DFT results

With DFT (LDA), we obtain for orthorhombic Ca₆Ni₃Pd₂Rh (space group Immm) a V/N of 18.4 Å³ per atom. Calculations on orthorhombic HfTiPt₂W₂ (space group Imm2) with DFT-r2SCAN yield a DOS within ~0.2 eV of E_F of 0.958 states/eV per atom. Calculations on YVS4 (space group I41/a) with DFT-r2SCAN (remark: without LO-TO splitting) yield a highest phonon wavenumber at q = 0 (without LO–TO splitting) of 465 1/cm. Calculations on orthorhombic Cs₃RbSr₂Ca₂As₄ (space group Fmm2) with DFT-r2SCAN yield an enthalpy of formation of -1.02 eV/atom. With M11, we obtain for RbIrSe2 (space group R3m) (on the lattice of KIrSe2) a calculated smallest direct gap of 6.431 eV. Calculations on monoclinic Ta₂NbRu₆Pt₃ (space group C2/m) (pressurized to 4 GPa) with HSEsol yield a calculated band gap E_g of 0.00 eV. With DFT-PBEsol, we obtain for tetragonal Co₄NiAu (space group P4/mmm) a net magnetization of 1.21 Bohr magnetons per atom. With DFT-PBEsol, we obtain for rhombohedral Cd₆HgSe₃Te₄ (space group R3m) a bulk modulus K of 45 GPa. With DFT-r2SCAN, we obtain for CdNbNi2 (space group P4/mmm) (on the lattice of CdNbPt2) (remark: without LO-TO splitting) a highest phonon wavenumber at q = 0 (without LO–TO splitting) of 195 1/cm. With DFT-r2SCAN, we obtain for LuSc3S4F4 (space group I4mm) (+2.25% biaxial strain in the (110) plane) a calculated smallest direct gap of 1.052 eV. With DFT-HSE06, we obtain for tetragonal CsMg₄PAs₂ (space group P4/mmm) (remark: without LO-TO splitting) a highest phonon wavenumber at q = 0 (without LO–TO splitting) of 324 1/cm. With r2SCAN+D3(BJ)-ATM, we obtain for tetragonal BaSn₃Pd (space group I4mm) a V/N of 26.9 Å³ per atom. Calculations on La3YBi4 (space group Cmmm) with DFT-HSE06 yield a frequency of the lowest Γ-point optical mode (negative values denote imaginary frequencies) of 48.02 1/cm. With optPBE-vdW, we obtain for CdZnSSe (space group Pmm2) (+1.2% biaxial strain in the (001) plane) a V/N of 25.2 Å³ per atom. Calculations on InAl4P5 (space group I-4) with SevenNet-l3i5 (machine-learned potential) yield a frequency of the lowest Γ-point optical mode (negative values denote imaginary frequencies) of 104.0 1/cm. Calculations on YPt3P (space group P4mm) (-2% biaxial strain in the (001) plane) with HSEsol yield a DOS within ~0.2 eV of E_F of 0.282 states/eV per atom, a total energy per atom referenced to zero strain of 14.34 meV per atom and an average of the two in-plane principal stresses (tension taken as positive) of -7.037 GPa. With SCAN+rVV10, we obtain for Zr2Co (space group I4/mcm) an enthalpy of formation of -0.25 eV/atom. Experiment gives it a formation enthalpy of -79.3 kJ/mol (by direct synthesis calorimetry). With HSE06+D3, we obtain for hexagonal xenon (space group P6₃/mmc) (pressurized to 4.5 GPa) a frequency of the lowest Γ-point optical mode (negative values denote imaginary frequencies) of 40.09 1/cm. Calculations on monoclinic Sc₆Bi₂PS₃ (space group C2/m) with DFT-PBEsol yield a V/N of 20.1 Å³ per atom. With SevenNet-0 (machine-learned potential), we obtain for trigonal Co₂Zn₂Ge (space group P3̄m1) a V/N of 13.8 Å³ per atom. Calculations on rhombohedral TiTaCuC (space group R3m) with TM yield a V/N of 13.3 Å³ per atom. With DD-r2SCANH+SOC, we obtain for monoclinic HfSn₂PtS₈ (space group C2/m) a calculated smallest direct gap of 1.915 eV. Calculations on tetragonal Ta₂CO (space group P4/mmm) (same cell size and shape as Zr₂CO) with MACE-MPA-0 (machine-learned potential) yield a frequency of the lowest Γ-point optical mode (negative values denote imaginary frequencies) of 75.92 1/cm. Calculations on MgRhPdGa (space group F-43m) with DFT-r2SCAN yield a unit-cell edge length a of 6.117 Å, a mass density of 8.804 g/cm3 and a mean nearest-neighbour distance of 2.649 Å.